According to r2SCAN, Ba2NbRuO6 in Fm-3m has a ΔEf of -2.69 eV per atom.
According to r2SCAN, PbSn4SeTe4 in I4mm (remark: doubtful: it includes the strain energy of another functional's geometry) has a ΔEf of -0.32 eV per atom.
In the lab, PtSi (Pnma) shows a formation enthalpy of -120 kJ/mol (298.15 K). At the PET-MAD-S 1.6 (machine-learned potential) level, orthorhombic platinum silicide in Pnma shows a ΔEf of -0.69 eV per atom.
At the PET-OMat-S (machine-learned potential) level, ZnCdSn2As2P2 in P1 shows a ΔEf of -0.15 eV per atom.
Measurements on Al2O3 (α, R-3c) find a formation enthalpy of -1669.8 kJ/mol, or -3.4613 eV/atom (298 K). At the PBE level, Rh2O3(II)-type alumina shows a ΔEf of -2.89 eV per atom.
At the PET-OMat-S (machine-learned potential) level, Ag2CuNiAu4Sn4 in C2/m shows a ΔEf of -0.10 eV per atom.
At the PET-OMat-S (machine-learned potential) level, AgAl in P-6m2 shows a ΔEf of -0.06 eV per atom.
At the PET-OMat-S+D3(BJ) (machine-learned potential) level, TiSiC2 in P63mc shows a ΔEf of -0.10 eV per atom.